First-principles data

[GGA-PBEsol] NaAuCl2 in Amm2, No. 38: density = 5.593 g/cc, average nearest-neighbor distance = 2.654 Å, cell parameter a = 3.868 Å, b-axis length = 3.627 Å, length of lattice vector c = 12.31 Å, average of the 5 shortest interatomic distances from the Au site = 2.668 Å
[GGA-PBE] Li2GeWO6 in R-3, No. 148, (10-10) plane strained biaxially by +3.6%, remaining dimensions unchanged: E_strain = 28.18 meV atom⁻¹, mean in-plane stress (negative in compression) = 12.51 GPa
[GGA-PBEsol] antifluorite dimagnesium plumbide, [110] axis strained by +2%, remaining dimensions unchanged: average nearest-neighbor distance = 2.965 Å, minimum first-shell coordination distance d_min of Mg = 2.965 Å, longest center-to-vertex distance in the Mg coordination polyhedron = 2.989 Å
[MACE-MPA-0 (machine-learned potential)] TaNb2AsO10 in Pm (remark: without LO-TO splitting): highest optical phonon frequency at Γ = 849 cm-1
[GGA-PBE] SnSiO4 in C2, No. 5, under 12 GPa pressure: cell parameter a = 5.044 Å, b-axis length = 9.131 Å, length of lattice vector c = 6.553 Å, density = 4.686 g/cc, average nearest-neighbor distance = 1.698 Å, average of the 4 shortest interatomic distances from the Sn site = 1.980 Å
[HSE06@PBE] La2LuInO6 in R3, No. 146: calculated energy gap = 5.0 eV
[HSE06] 3R-molybdenum(IV) telluride in R3m, No. 160: calculated energy gap = 1.1 eV; vs observed: MoTe2 (2H, P63/mmc): band gap = 0.88 eV (300 K, infrared measurement at ambient conditions)
[GFN1-xTB (tight binding)] CuPt-ordered GaAlAs2 in R3m, No. 160, uniaxial strain ε = +3% along [0001]: volume per atom = 23 Å³/atom